DFT results

When unstrained Sr5Al9 (R-3m) is measured, the volume is 25.47 Å³/atom (diffraction). With GGA-PBE, we obtain for Sr5Al9 (R-3m) (-1% biaxial strain in the (0001) plane) a volume of 25 Å³/atom. With GGA-PBEsol, we obtain for Nb4AsP3 (C2, no. 5) ((010) biaxial strain, ε = +2.25%) a lattice constant a of 4.844 Å, a lattice constant b of 11.14 Å, a lattice constant c of 4.844 Å, a density of 6.856 g/cm³, a mean distance to the nearest neighbour of 2.544 Å and a shortest distance from P to its first shell of neighbours of 2.521 Å. Calculations on a 2D sheet of copper(I) bromide (CuBr) with GGA-PBE (remark: without LO-TO splitting) yield a highest zone-center phonon of 171 cm-1. With GGA-PBEsol, we obtain for magnesium lead zinc telluride (MgPb2ZnTe4) (Pm, no. 6) (under 3 GPa) a volume of 27 Å³/atom. Calculations on strontium ruthenium tantalum oxide (Sr2RuTaO6) (P4/mmm, no. 123) ([110] axis strained by +2.25%, remaining dimensions unchanged) with DFT-LDA yield a magnetic moment of 0.1 μB/atom. Calculations on HgZnSTe (R3m) with DFT-LDA yield a volume of 26 Å³/atom. Calculations on calcium tin arsenide (Ca4SnAs) (I4mm, no. 107) with MACE-MPA-0 (machine-learned potential) yield a shear modulus (Hill average) of 21.59 GPa, a Young's modulus (Hill average) of 53.85 GPa, an elastic constant C11 of 49.69 GPa, an elastic constant C12 of 25.41 GPa, an elastic constant C13 of 21.75 GPa and an elastic constant C33 of 90.47 GPa. Calculations on yttrium scandium indium nitride (Y2Sc2InN5) (R3m, no. 160) with PET-OMAD-S (machine-learned potential) yield a formation energy of -1.5 eV/atom.